First-principles data

Crystal	Space group	Case	Method	Result	experiment
AlGa2Sb3	No. 156	-	LDA	bulk modulus 58 GPa	-
rutile-type magnesium difluoride	-	-	CHGNet 0.3.0 (machine-learned potential)	volume 11 Å³/atom	volume 10.87 Å³/atom (diffraction)
AlGa2ScO6	No. 146	-1% biaxial strain in the (0001) plane	PBEsol0	calculated smallest direct gap 6.951 eV	-
WSnO5	No. 6	at 12 GPa	GGA-PBE	longest distance from O to its first shell of neighbours 2.150 Å; change in volume -10.28 %	-
VHfO4	No. 166	-	GGA-PBEsol	volume 10 Å³/atom	-
gallium(III) antimonide (GaSb)	-	-	GGA-PBEsol	volume 29 Å³/atom	-
Pb2FeSe2Te	P3m1	-	r²SCAN	density of states within about 0.2 eV of the Fermi level 0.510 states/eV per atom; spin polarisation near the Fermi level -90.91 %; largest spin moment on one atom 3.394 μB	-
ordered W0.75Mo0.25O3	No. 25	+0.75% biaxial strain in the (100) plane	GGA-PBEsol	volume 14 Å³/atom	-
NiPt2RuGe4	No. 6	-3% uniaxial strain along [010]	GGA-PBEsol	longest distance from Ru to its first shell of neighbours 2.989 Å; mean transverse strain 1.254 %	-
Ga7PAs6	No. 146	-	PET-MAD-S 1.6 (machine-learned potential)	formation energy -0.5 eV/atom	-
SrGa2O4	Cc	-	GGA-PBE	hole mass (harmonic mean over directions) 1.375 m_e	-
ordered PbHf0.5Ti0.5O3	No. 87	-	HSEsol	calculated smallest direct gap 3.665 eV	-